Computed values

MnGa<sub>2</sub>Se<sub>4</sub> (manganese selenogallate) [I-4]; DSH; calculated largest energy gap near the Fermi level 2.750 eV; calculated energy of the lowest unoccupied state relative to the highest occupied state 2.750 eV; largest local magnetic moment (spin contribution) 4.656 μ_B; vs measured: optical gap = 2.5 eV (at 298 K, from a Tauc plot of absorption, on a single crystal), ordered moment = 4.8 μB (for Mn, neutron powder diffraction at 4.2 and 3 K)
ZrTi<sub>2</sub>Ni<sub>9</sub> (0001) surface [R-3m], 6.2 Å film; DFT (r2SCAN); average DOS within approximately ±0.2 eV of the Fermi level 0.916 states/eV per atom
In<sub>2</sub>GeSTe<sub>2</sub> (11-20) surface [P3m1], 4.1 Å film; hybrid DFT (HSE06); ionization energy 5.25 eV
SbSeCl [P2<sub>1</sub>/m]; MACE-MPA-0+D3(BJ) (machine-learned potential); average volume per atom 28.4 A^3/atom